We ran HSE06 on the (010) surface plane of CdCa₂Sb₂ [Pnma] (9.2 Å thick) and found that its ionization potential is 4.33 eV. We ran r²SCAN on a substitutional Ge impurity at the Ga site (site 1 of 4) in Ga₅In₃P₈ [Fmm2] (substitution level 1/10) and found that its a is 7.946 Å, its lattice parameter b is 7.970 Å, its unit-cell edge length c is 22.58 Å, its average bond length at the dopant site (4 nearest neighbors) is 2.410 Å and its change in average atomic volume is 0.853 %. When a neutral W vacancy (site 2 of 2) in TaW4Ir5 [P4/mmm] (40-atom cell, from the pure elements) is calculated with r²SCAN, the defect formation energy is 2.99 eV. When a neutral O monovacancy in CuSr₂O₂ClI [I4mm] (periodic cell with 35 atoms) is calculated with PBEsol, the near-Fermi-level density of states (DOS, window half-width ≈ 0.4 eV) is 0.108 states/eV per atom. When a substitutional Hg impurity at the Tl site in TlCs₂As [P2₁/m] (x_Hg = 25%) is calculated with PBEsol, the calculated highest occupied to lowest unoccupied eigenvalue gap is 0.000 eV. When Pt₈Nb₃Ta [Immm] is calculated with r2SCAN+SOC, the near-Fermi-level density of states (DOS, window half-width ≈ 0.4 eV) is 0.422 states/eV per atom. When a substitutional Si impurity at the As site (site 2 of 3) in Al₄PAs₃ [P3m1] (substitution level 1/12) is calculated with r2SCAN+D4 (remark: doubtful: the moment doesn't fit the electron count, so bands are partly filled on this k-mesh), the total spin moment per cell is 0.555 Bohr magnetons and the largest local spin magnetic moment μ_spin is 0.130 Bohr magnetons. When a substitutional Ir impurity at the Ge site in argutite (GeO₂) (substitution level 1/16) is calculated with HSE06 (remark: doubtful), the calculated largest eigenvalue gap in the neighborhood of the Fermi level is 1.887 eV. Experiment gives undoped GeO2 (rutile, P42/mnm) a band gap of 4.68 eV (10 K, optical absorption). When a substitutional N impurity at the C site (site 1 of 2) in GeSi₁₁C₂ [R3m] (substitution level 1/6) is calculated with HSE06, the substitutional energy is -1.11 eV. When Sn₄NbTa₃Zr₂Hf₂ [C2] is calculated with optPBE-vdW, the V/N is 21.4 A^3/atom. We ran HSE06 on the (100) surface plane of IrV₅ [Cmmm] (6.4 Å thick) and found that its calculated band-gap energy is 0.00 eV. We ran r²SCAN on SnIn₂Pd₂RhY₃ [Amm2] and found that its near-Fermi-level density of states (DOS, window half-width ≈ 0.2 eV) is 0.644 states/eV per atom.